Computed values

PBEsol+U run on LiCrAsBr [P3m1] finished: magnetic moment per atom = 0.77 μB/atom
PBE+D3(BJ) run on MoSSe [P3m1] finished: ΔHf = -0.83 eV atom⁻¹
DFT (PBEsol) run on Mn2PtGa [Pmmm], -1% [010] uniaxial strain finished: density of states within about 0.4 eV of the Fermi energy = 0.773 states/eV per atom, maximum local spin moment = 3.063 μB, strain energy Es = 0.598 meV per atom, uniaxial stress σ (positive in tension) = -1.356 GPa
DFT (PBE) run on Zr3Ti4N7 [C2/m], -1.6% [001] uniaxial strain finished: theoretical Eg = 0.00 eV
PBE+U run on Ni2Tc2O7 [I41/amd] finished: theoretical Eg sampled on the k-grid (possibly larger than the full-zone gap, set to 0 when less than 0.1 eV) = 0.00 eV
HSE06@PBE run on zincblende ZnS finished: theoretical Eg = 3.31 eV; vs measured: band gap = 3.7 eV (zincblende, 300 K)
DFT (PBE) run on Pt4Ni2CuAgAl8 [Imm2], biaxially strained by +2% in the (001) plane finished: density of states within about 0.4 eV of the Fermi energy = 0.294 states/eV per atom, mean in-plane stress σ∥ (positive = tensile) = 2.451 GPa
PET-OMat-S (machine-learned potential) run on CrGa4 [C2/m], (001)-plane biaxial strain: +2%, cell clamped out of plane (remark: doubtful: it relaxed to a cell whose proportions differ from the given one's by over 8%) finished: strain energy Es = 7.188 meV per atom, mean in-plane stress σ∥ (positive = tensile) = 3.009 GPa
r2SCAN meta-GGA run on NiAg3 [I4/mmm] finished: average Fermi velocity = 6.226 10⁵ m/s
DFT (PBEsol) run on LiCaMg2 [P4/mmm], +2.4% biaxial strain in the (001) plane finished: density of states within about 0.2 eV of the Fermi energy = 0.570 states/eV per atom, mean in-plane stress σ∥ (positive = tensile) = 0.902 GPa
MACE-MPA-0 (machine-learned potential) run on marcasite-type RuAs2 [Pnnm], at 4 gigapascals (remark: without LO-TO splitting) finished: highest optical phonon frequency at Γ = 275 cm-1
vdW-DF-cx run on HfWMo2N4 [P2/m], biaxially strained by +1% in the (100) plane finished: theoretical Eg = 0.00 eV
AM05 run on ScTaCd2As2 [F222], lattice parameters set to ScTaGa2As2 values finished: density of states within about 0.2 eV of the Fermi energy = 0.703 states/eV per atom
DFT-LDA run on SnGeSe4 [P2/m], +2% uniaxial strain along [001], other dimensions held (remark: doubtful) finished: density of states within about 0.2 eV of the Fermi energy = 0.166 states/eV per atom
GFN1-xTB (tight binding) run on ZB GaAs, [110]–[001] shear strain: +1.5% (remark: without LO-TO splitting) finished: highest optical phonon frequency at Γ = 215 cm-1; vs measured: unstrained GaAs (F-43m): highest zone-centre phonon = 267.5 cm⁻¹ (zone-centre TO phonon)
DFT (PBEsol) run on Ga3AlP3As [R3m], biaxially strained by -3% in the (11-20) plane finished: lattice constant a = 3.820 Å, c-axis length = 36.97 Å, D_calc = 4.205 g/cm3, avg. NN distance rNN = 2.322 Å, shortest As–X distance (X in the first shell) = 2.370 Å, distance from As to its farthest first-shell neighbor = 2.399 Å